Computed values

1. Be2ZnTe3 (Cc), (010) surface, 18.3 Å film: DFT-PBEsol calculated band gap 1.66 eV
2. Li2CaAg2As2 (R-3m): DFT-r2SCAN cell length a 4.447 Å, c 23.05 Å
3. monoclinic tungsten diphosphide, Nb dopant on a W site (Nb_W), substituted fraction x = 1/12: DFT-r2SCAN N(E) within ~0.4 eV of EF 0.319 states/eV per atom
4. InTeS2 (R-3m), (10-10) surface, 5.4 Å film: optB86b-vdW E_vac − EF 5.21 eV
5. SrMg2PtGe (I4mm): PET-MAD-S 1.6 (machine-learned potential) volume 22.5 Å3/atom
6. BaPtGa (P2_13), neutral missing Ga atom (V_Ga), 24-atom supercell: DFT-r2SCAN N(E) within ~0.4 eV of EF 0.519 states/eV per atom
7. Ag2In2GeO6 (C2/m), (110) facet, film 9.4 angstroms in thickness: DFT-HSE06 calculated band gap 1.92 eV
8. Y2Sc4AlN7 (R-3m): DFT-r2SCAN cell length a 3.226 Å, c 55.17 Å
9. NaLa2TaO6 (R3), S substituting for O (site 1 of 2), 1 in 24: SevenNet-0 (machine-learned potential) substitutional energy 3.24 eV
10. Co2ZrGe2 (I4/mmm), (100) surface, 5.7 Å film: r²SCAN+rVV10 E_vac − EF 4.55 eV
11. BaMgGa (P4/nmm), Ag substituting for Mg, 1 in 8: DFT-r2SCAN substitutional energy 0.31 eV
12. ZrTi5C6 (P4/mmm): DFT-HSE06 N(E) within ~0.4 eV of EF 0.104 states/eV per atom
13. hcp barium: DFT-r2SCAN volume 66.0 Å3/atom; vs experiment: Ba (Im-3m): volume = 62.50 Å³/atom (5 K, diffraction)
14. La3Bi2S (P-3m1), P dopant on a S site (P_S), substituted fraction x = 1/4: DFT-HSE06 N(E) within ~0.4 eV of EF 0.267 states/eV per atom
15. Hf5Rh4Zn (P4/mmm): r²SCAN+D3(BJ)+SOC N(E) within ~0.4 eV of EF 0.695 states/eV per atom
16. Y4Ru2Ag, (0001) thin film, ~8 Å thick, indexed on the ordered crystal's axes, outermost Y replaced by Gd: DFT-PBEsol mean nearest-neighbour distance 2.952 Å, vertical distance between the top and bottom atoms 6.059 Å, nearest-neighbour distance from a substitution site to the rest of the slab 3.014 Å
17. Ca5LaN4 (C2/m): DFT-PBEsol volume 20.0 Å3/atom
18. Ba2Sc2O5 (P4/mmm): DFT-r2SCAN cell length a 4.152 Å, c 8.228 Å
19. Mg2Cd3S4Se (Imm2), (100) facet, film 8.2 angstroms in thickness: DFT-PBEsol valence band maximum below the vacuum level 6.17 eV
20. LaLuGa2O6 (R32): DFT-HSE06 effective mass of electrons 0.41 m₀
21. Sc5Pt4Ga (P4/mmm), Al substituting for Ga, 1 in 4: DFT-PBEsol substitutional energy 0.33 eV
22. Ba2GeO4 (barium orthogermanate) (I4/mmm), (001) facet, film 6.5 angstroms in thickness: HSEsol valence band maximum below the vacuum level 3.88 eV
23. LuAuAl (P31m), neutral interstitial Al (Al_i), 27-atom supercell: vdW-DF N(E) within ~0.4 eV of EF 0.358 states/eV per atom
24. AlZrTaO6 (P42nm), (100) surface, 7.0 Å film: MS0 calculated band gap 3.45 eV